First-principles data

[PET-OMat-S (machine-learned potential)] Sc4AuAg2Cd intermetallic [R-3m], [0001] axis strained uniaxially by +2%: volume = 21 Å³ per atom
[r²SCAN0] zinc copper molybdenum oxide (ZnCuMo2O8) [P-1]: net magnetic moment = 0.1 μB per atom
[MACE-MPA-0 (machine-learned potential)] InAlB2Sb4 [I-42m] (remark: doubtful: it relaxed to a cell whose proportions differ from the given one's by over 8%): volume = 25 Å³ per atom
[HSE12s] Mg4SiGeO8 [F-43m], biaxially strained by +1.5% in the (001) plane: calculated smallest direct gap = 6.237 eV
[DFT (r2SCAN)] aluminum diboride [P6/mmm], [1-100] axis strained uniaxially by -1%: density of states within about 0.2 eV of the Fermi level = 0.116 states/eV per atom, energy relative to the unstrained cell = 1.613 meV/atom, uniaxial stress, positive in tension = -6.203 GPa
[DFT (PBEsol)] Co5Al4 intermetallic [I4/mmm]: net magnetic moment = 0.3 μB per atom
[PBEsol+DMFT] HfFeAl5 [P4/mmm], at 10 GPa: largest lasting moment of a d shell in the paramagnet = 0.168 μB, largest instantaneous moment of a d shell = 1.593 μB, mass enhancement of the quasiparticles = 1.159
[r²SCAN+rVV10] Ba3SrNb2O9 [P-3m1], +2.4% uniaxial strain along [11-20]: hole mass (harmonic mean over directions) = 1.797 m_e, energy relative to the unstrained cell = 3.932 meV/atom, uniaxial stress, positive in tension = 3.477 GPa
[DFT (r2SCAN)] BaHfP2 [R-3m]: density of states within about 0.2 eV of the Fermi level = 0.132 states/eV per atom
[hybrid DFT (HSE06)] CsGeO6Cl [P312], [11-20] axis strained uniaxially by +1.6%: lattice constant a = 4.716 Å, lattice constant c = 6.794 Å, density = 4.230 g/cm³, mean distance to the nearest neighbour = 1.838 Å, shortest distance from Cs to its first shell of neighbours = 3.015 Å, longest distance from Cs to its first shell of neighbours = 3.027 Å
[hybrid DFT (HSE06)] Zr5Ni2Pt intermetallic [P-4m2] (remark: doubtful: it includes the strain energy of another functional's geometry): formation energy = -0.3 eV per atom
[DFT (PBEsol)] β-nickel oxalate: lattice constant a = 5.268 Å, lattice constant b = 4.956 Å, lattice constant c = 5.944 Å, density = 3.634 g/cm³, mean distance to the nearest neighbour = 1.364 Å, β of the conventional cell = 120.2 ° [measured: b = 5.168 Å (X-ray powder diffraction refinement, on the paper's own axes)]